crystal	symmetry	case	experimental value	functional	remark	result
CuAu-I ordered InGaAs2	P-4m2	at 1.5 GPa	-	DFT-PBEsol	-	lowest zone-center optical phonon frequency (negative if imaginary) 52.50 1/cm
smithsonite (ZnCO<sub>3</sub>)	-	-	-	DFT (LDA)	-	lowest zone-center optical phonon frequency (negative if imaginary) 152.2 1/cm
monoclinic ScLuTa<sub>2</sub>O<sub>8</sub>	P2	-	-	PET-OMat-S (machine-learned potential)	-	volume 12 Å3/atom
monoclinic ordered MgSe<sub>0.4</sub>Te<sub>0.6</sub>	Cm	-	-	DFT-r2SCAN	-	volume 30 Å3/atom
K4SbVO6	P3	-	-	DFT-PBE	doubtful	directional harmonic mean hole mass ⟨1/m<sub>h</sub>*⟩⁻¹ 7.431 m_e
monoclinic ordered Ta<sub>0.375</sub>Nb<sub>0.625</sub>N	Pm	-	-	DFT-PBE	doubtful: it includes the strain energy of another functional's geometry	formation energy from the elements -1.3 eV atom⁻¹
orthorhombic SrHfO<sub>3</sub>	Cmcm	-	SrHfO3 (cubic perovskite, Pm-3m): band gap = 6.1 eV	WC	-	computed VBM–CBM gap 4.0 eV
orthorhombic Fe<sub>7</sub>Pt	Cmmm	-	-	PW91	-	density of electronic states g(E) within roughly 0.2 eV on either side of the Fermi level 0.927 states/eV per atom; spin polarization P close to the Fermi level 5.07 %; largest local spin magnetic moment μ<sub>spin</sub> 2.650 μ_B
trigonal CdHgZnTe<sub>3</sub>	P3m1	+0.8% strain applied along the [11-20] axis	-	DFT-PBE	-	volume 34 Å3/atom
rhombohedral CrMnO<sub>3</sub>	R-3	-	-	DFT-PBE	-	magnetic moment per atom 0.2 μB/atom
orthorhombic Nb<sub>2</sub>CuAl	Pmmm	biaxial ε<sub>∥</sub> = +1%, (001) plane	-	PET-MAD-S 1.6 (machine-learned potential)	-	lowest zone-center optical phonon frequency (negative if imaginary) 51.63 1/cm
BaSrHgAs2	P3m1	-	-	DFT-PBE	doubtful: it includes the strain energy of another functional's geometry	formation energy from the elements -0.8 eV atom⁻¹
rhombohedral Sr<sub>2</sub>Hg<sub>4</sub>CdSn	R-3m	-	-	DFT-PBEsol	-	volume 26 Å3/atom
tetragonal CoSi<sub>2</sub>	I4/mmm	-	-	MACE-MPA-0 (machine-learned potential)	-	relative energy (fluorite-type polymorph taken as zero) 388.4 meV per atom
AuCuSn2	P-3m1	-	-	PET-OMAD-S (machine-learned potential)	without LO-TO splitting	highest optical phonon frequency at Γ 209 1/cm
hexagonal HfVN<sub>2</sub>	P-6m2	-	-	DFT-PBEsol	-	formation energy from the elements -1.3 eV atom⁻¹
Sn4S5Se3	Cm	at 2 GPa	-	PBE+D3(BJ)	-	length of lattice vector a 23.64 Å; lattice constant b 3.704 Å; length of lattice vector c 6.400 Å; calculated density 5.361 g/cm3; avg. NN distance r<sub>NN</sub> 2.607 Å; shortest Se–X distance (X in the first shell) 2.680 Å
monoclinic ordered Ti<sub>0.25</sub>Zr<sub>0.75</sub>O<sub>2</sub>	P2/m	-	-	DFT-r2SCAN	doubtful: it includes the strain energy of another functional's geometry	formation energy from the elements -3.6 eV atom⁻¹
AlCu	P-6m2	-	-	DFT-PBE	-	density of electronic states g(E) within roughly 0.2 eV on either side of the Fermi level 0.244 states/eV per atom; average Fermi velocity 8.372 10⁵ m/s
NbZrSi4	F222	at 2.5 GPa	-	DFT-PBE	-	length of lattice vector a 4.953 Å; lattice constant b 8.487 Å; length of lattice vector c 8.776 Å; calculated density 5.338 g/cm3; avg. NN distance r<sub>NN</sub> 2.595 Å; average distance from the Zr site to its 14 nearest neighbors 2.916 Å
tetragonal HgClI	P-4m2	shear strain of +3% between the [100] and [001] directions	-	HSE06@PBE	-	computed VBM–CBM gap 1.6 eV
cubic ordered Mg<sub>0.75</sub>Cd<sub>0.25</sub>S	P-43m	biaxial ε<sub>∥</sub> = -1.5%, (111) plane	-	GLLB-SC	-	electron effective mass m* 0.28 m_e
Hf3SiO8	Immm	-	-	DFT (LDA)	-	computed direct gap E<sub>g</sub>,dir 2.636 eV
CdSnO3	Pnma	-	-	r2SCAN+D3(BJ)	doubtful: it includes the strain energy of another functional's geometry	formation energy from the elements -1.7 eV atom⁻¹
NbPtSi	F-43m	at 16 GPa	NbPtSi (Pnma) at ambient pressure: volume = 15.00 Å³/atom (diffraction)	DFT (LDA)	-	volume 16 Å3/atom
Si2N2O	Cmc21	-1% biaxial strain in the (100) plane	-	PBE+D3(BJ)	-	E<sub>strain</sub> 1.924 meV per atom; average in-plane normal stress (+ tensile, − compressive) -2.569 GPa
rhombohedral W<sub>3</sub>Ag	R-3m	-	-	rSCAN	-	volume 16 Å3/atom
WMo2ReSe8	P-6m2, hexagonal	(0001) biaxial strain, ε = -1%	-	PBE+D3(BJ)	doubtful: the average over energy may be far from the value at the Fermi level itself, and can even change the other way	density of electronic states g(E) within roughly 0.4 eV on either side of the Fermi level 0.243 states/eV per atom
orthorhombic ordered Ge<sub>0.5</sub>Sn<sub>0.5</sub>O<sub>2</sub>	Cmmm	-	-	SevenNet-l3i5 (machine-learned potential)	-	volume 11 Å3/atom
trigonal HfSSe	P3m1	50% unlike-species pairs, P3m1 ordering	-	PBE+D3(BJ)	-	energy relative to the P3m1 ordering with 25% unlike pairs -2.604 meV per atom
rhombohedral ordered In<sub>0.8</sub>Ga<sub>0.2</sub>As<sub>0.2</sub>Sb<sub>0.8</sub>	R-3m	at a pressure of 1 GPa	-	DFT-PBEsol	-	density of electronic states g(E) within roughly 0.2 eV on either side of the Fermi level 0.573 states/eV per atom
trigonal Sn<sub>2</sub>GeSe<sub>3</sub>	P-3m1	under biaxial strain of +3% in the (10-10) plane, other dimensions fixed	-	DFT-PBE	-	computed VBM–CBM gap 0.0 eV